First-principles data

1. Ti4AuGaC2 (P-6m2), (11-20)-oriented surface, 6.1 Å film: r²SCAN work function 3.37 eV
2. Ba9In4 (I4/m), (101)-oriented surface, 16.2 Å film: HISS work function 2.23 eV
3. Cd3Zn2SeTe4 (F222), Te-site Sb (SbTe) (next to 2 Cd and 2 Zn), 1 in 12: r2SCAN+SOC (remark: doubtful: it includes the strain energy of another functional's geometry) energy of substitution 1.66 eV
4. TaMo5Ir6 (Pmm2): r²SCAN DOS near EF (about ±0.4 eV) 0.585 states/eV per atom, alloy formation enthalpy from the Pmma parent compounds MoIr and TaIr -7.516 meV atom⁻¹
5. PtNi5Ga2 (I4/mmm), Ga-site Pb (PbGa), 1 in 8: r²SCAN DOS near EF (about ±0.4 eV) 0.617 states/eV per atom, near-EF spin polarization -52.48 %, M_tot per cell 7.431 Bohr magnetons, largest local spin magnetic moment μ_spin 0.494 Bohr magnetons
6. Zr4CuGa (P4/mcc), (101)-oriented surface, 8.1 Å film: r²SCAN surface energy per unit area 1.71 J m⁻²
7. MnTe2S6 (C2/m), ultrathin sheet, 2 layers: rVV10 largest local spin magnetic moment μ_spin 2.742 Bohr magnetons
8. YInGaN3 (P2_1): GGA-PBEsol (remark: doubtful) direction-averaged hole mass mh (harmonic mean) 2.352 m_e
9. Fe5PtPd4 (P4/mmm), (110)-oriented surface, 7.6 Å film: HSE (remark: doubtful: it includes the strain energy of another functional's geometry) surface energy per unit area 1.60 J m⁻²
10. Ag2MoBr6, neutral antisite Ag on the Mo sublattice (AgMo) in a sheet, 36-atom cell: HSE03 (remark: doubtful: this k-mesh is coarse for a metal) work function 6.56 eV
11. YRh2B2C (I4/mmm), (100)-oriented surface, 5.6 Å film: GGA-PBEsol DOS near EF (about ±0.2 eV) 0.392 states/eV per atom
12. GeSi4C5 (C2), neutral Li at an interstitial site (Li(i)), 40-atom cell, from the pure elements: GGA-PBEsol E_f 1.83 eV
13. AuAg2 (Immm), (100)-oriented surface, 10.0 Å film: GGA-PBEsol work function 4.61 eV
14. Zn2Ga2Al3 (C2/m): GGA-PBEsol DOS near EF (about ±0.2 eV) 0.374 states/eV per atom
15. ScIrRh6 (Fm-3m), neutral Sc monovacancy (VSc), 32-atom cell, from the pure elements: r²SCAN E_f 4.12 eV
16. Y6CuSe3S2 (C2/m), S-site P (PS), 1 in 8: PET-OMAD-S (machine-learned potential) energy of substitution 0.90 eV
17. ScInW2O8 (P-3m1): HSE06+BSE Eb (lowest direct exciton) 1.094 eV, spectral position of the lowest-energy bright exciton 4.005 eV, R(589 nm) 11.32 %, refractive index at 589 nm 2.014
18. BaPt2Sb2 (C2/m), neutral Ba vacancy, 40-atom cell: HSE DOS near EF (about ±0.4 eV) 0.422 states/eV per atom
19. Sc2Zr2O7 (C2/m): optB88-vdW (remark: doubtful) direction-averaged hole mass mh (harmonic mean) 2.529 m_e
20. HfZr4Se10 (C2/m), neutral native Se interstitial (Se(i)), 30-atom cell: r2SCAN+D3(BJ) maximum host-atom displacement Δr_max 1.155 angstrom
21. CN (Pnnm), (010)-oriented surface, 15.8 Å film: HSEsol calculated energy gap 0.00 eV
22. Ba3Sr3SnGeO2 (R-3m): r²SCAN single-crystal elastic constant C44 32.98 GPa, Poisson's ratio (Hill) 0.202, longitudinal sound velocity vl (polycrystalline) 4.186 km/s, aggregate shear-wave velocity VS 2.558 km/s, Debye temperature ΘD from the average sound velocity 273.1 K
23. Pt3Ag2 (R-3m), (10-11)-oriented surface, 9.6 Å film: optB86b-vdW calculated energy gap 0.00 eV
24. MnGa4 (R-3m): GGA-PBEsol DOS near EF (about ±0.4 eV) 0.393 states/eV per atom, largest local spin magnetic moment μ_spin 1.055 Bohr magnetons [experiment: MnGa4 (Im-3m): ordered moment = 0.8 μB (for Mn, at 1.5 K, by neutron powder diffraction, on a polycrystal)]